formula & space group & system & functional & remark & highest optical phonon frequency at Γ [cm^-1] & measured \\
\hline
Ga$_6$PAs$_5$ & No. 156 & - & PET-OMAD-S+D3(BJ) (machine-learned potential) & without LO-TO splitting & 361 & - \\
zinc-blende InP & - & +1.2% shear strain between [110] and [001] & PBEsol & without LO-TO splitting & 300 & unstrained InP (zinc blende (B3), F-43m): highest zone-centre phonon 306.9 cm⁻¹ (confocal micro-Raman) \\
rhombohedral Sb & - & at 1 GPa & PBE & without LO-TO splitting & 142 & Sb (rhombohedral beta-antimony, R-3m) at ambient pressure: highest zone-centre phonon 150.1 cm⁻¹ (Raman microscopy) \\
CdHgZnS$_3$ & No. 156 & -2.4% biaxial strain in the (0001) plane & SevenNet-0 (machine-learned potential) & without LO-TO splitting & 307 & - \\
B2 NiAl & Pm-3m & - & r2SCAN & without LO-TO splitting & 310 & - \\
Zr$_2$N$_2$S & No. 194 & -1.5% uniaxial strain along [1-100] & LDA & without LO-TO splitting & 640 & - \\
wurtzite CdSe & - & +3% uniaxial strain along [0001], other dimensions held & optB88-vdW & without LO-TO splitting & 169 & - \\
Cs2HfWCl6 & P-3m1 & - & PET-MAD-S 1.6 (machine-learned potential) & without LO-TO splitting & 286 & - \\
InBiC3N6 & R3c & - & MACE-MPA-0 (machine-learned potential) & without LO-TO splitting & 2257 & - \\
BiTe & Fm-3m & - & AM05 & without LO-TO splitting & 100 & BiTe (P-3m1): highest zone-centre phonon 128 cm⁻¹ (film, Raman at room temperature) \\
ordered Zr$_{0.5}$Ti$_{0.5}$O$_2$ & No. 119 & +1% biaxial strain in the (001) plane & PBEsol+D3(BJ)-ATM & without LO-TO splitting & 645 & unstrained Zr0.5Ti0.5O2 (alloy, Pbcn): highest zone-centre phonon 799 cm⁻¹ (Raman spectroscopy) \\
CaF2-type CoSi$_2$ & - & +0.8% biaxial strain in the (001) plane & r2SCAN & without LO-TO splitting & 348 & - \\
BaAu$_4$Sb$_2$ & No. 166 & - & MACE-MPA-0 (machine-learned potential) & without LO-TO splitting & 121 & - \\
AgCuSn & No. 139 & - & PBEsol & without LO-TO splitting & 195 & - \\
tetragonal HfO$_2$ & - & - & PBE & without LO-TO splitting & 658 & HfO2 (P21/c): highest zone-centre phonon 773 cm⁻¹ (Raman scattering) \\
SnCdSe2 & P4/mmm & - & PBEsol & without LO-TO splitting & 129 & - \\
NbSnS4 & - & sheet & PBE & without LO-TO splitting & 317 & - \\
ordered CdS$_{0.5}$Se$_{0.5}$ & No. 166 & - & PBEsol & without LO-TO splitting & 218 & - \\
ordered W$_{0.5}$Mo$_{0.5}$O$_2$ & No. 65 & -0.75% uniaxial strain along [010] & PBE & without LO-TO splitting & 700 & - \\
SnBiSbS$_4$ & No. 160 & - & LDA & without LO-TO splitting & 266 & - \\
ordered Si$_{0.5}$Ge$_{0.5}$ & No. 164 & - & PET-OMAD-S (machine-learned potential) & without LO-TO splitting & 478 & Si0.5Ge0.5 (diamond-type random alloy, Fd-3m): highest zone-centre phonon 490 cm⁻¹ (film, 300 K, Raman scattering) \\
alpha-Zr & No. 194 & +1.12% shear strain between [0001] and [1-100] & EAM (force field) & without LO-TO splitting & 169 & - \\
Al3GaS6 & R3 & - & MACE-MPA-0+D3(BJ) (machine-learned potential) & without LO-TO splitting & 389 & - \\
PbZnSeTe & P3m1 & - & PBEsol & without LO-TO splitting & 204 & - \\